At the PBE level, PtNi₅ (space group No. 164) shows an average DOS within approximately ±0.2 eV of the Fermi level of 1.594 states/eV per atom, a spin polarization near EF of -78.02 % and a maximum site-projected spin moment of 0.728 μB. At the r2SCAN level, HfTa₂Ge₆ (space group No. 21) shows an atomic volume of 16.4 Å3/atom. According to LDA, SrPbHf2O6 (space group P4/mmm) (remark: doubtful) has a directionally averaged hole effective mass (harmonic mean) of 1.436 m_e. At the LAK level, hexagonal diamond Si (space group No. 194) (biaxially strained by -0.5% in the (101̄0) plane) shows an elastic strain energy of 0.777 meV atom⁻¹ and a ⟨σ∥⟩ (tension positive) of -1.202 GPa. According to SevenNet-l3i5+D3(BJ) (machine-learned potential), Cd₂SnGeO₆ (space group No. 146) (constrained to the Zn₂SnGeO₆ lattice) has a bulk elastic modulus of 254 GPa. According to LDA, CuPt-type InAlP₂ (biaxially strained by -1.5% in the (0001) plane) has a calculated band-gap energy of 1.07 eV. In experiments on Al0.5In0.5P (alloy, F-43m), the smallest direct gap is 2.69 eV (film, 5 K). According to PBEsol, Th₂GaH₄ (space group No. 140) has a formation energy of -0.59 eV atom⁻¹. At the revPBE level, In₃Na₅O₄ (space group No. 25) (+1% axial strain in the [010] direction) shows an elastic strain energy of 0.192 meV atom⁻¹ and a uniaxial stress (tension positive) of 0.341 GPa. At the PBEsol level, GaAlO₃ (space group No. 8) (+1.6% uniaxial deformation along [001], cell otherwise fixed) shows an elastic strain energy of 2.770 meV atom⁻¹ and a uniaxial stress (tension positive) of 5.467 GPa. At the revPBE+D3 level, Li2CO3 (space group P63/m) shows an effective mass of electrons of 1.47 m_e. According to PBE, NiAg₃ (space group No. 58) (constrained to the PdAg₃ lattice) has a calculated band-gap energy of 0.00 eV. At the HSEsol level, Cd2SSe (space group P4/mmm) (-1.6% uniaxial strain along [001]) (remark: doubtful: the step to a band edge, which was taken from another method's bands, may not hold here) shows a calculated band-gap energy of 0.43 eV.